According to PBE0, alpha-Al₄SiC₄ has a calculated smallest valence-to-conduction band gap at the same k-point of 3.396 eV. In the lab, Al4SiC4 (P63mc) shows a smallest direct gap of 3.2 eV (hexagonal wurtzite-type Al4SiC4, phase modulated spectroscopic ellipsometry).

According to r2SCAN, Al1 N7 Sc5 Y1 (R3m, no. 160) (-2% [11̄00] uniaxial strain) has an a-axis lattice constant of 3.141 Å, a unit-cell parameter c of 54.64 Å, a crystallographic density Dx of 4.622 g/cc, a mean nearest-neighbor separation of 2.201 Å, a shortest center-to-vertex distance in the Al coordination polyhedron of 2.088 Å and a longest Al bond length in the first coordination shell of 2.172 Å.

According to r2SCAN, Ba2 Cr1 O5 S1 Sb1 (I4mm, no. 107) (remark: without LO-TO splitting) has a top zone-centre optical mode of 645 cm⁻¹.

According to PBEsol, Au1 C1 Ir1 Y2 (P4/mmm, no. 123) has a DOS near EF (about ±0.4 eV) of 0.366 states/eV per atom.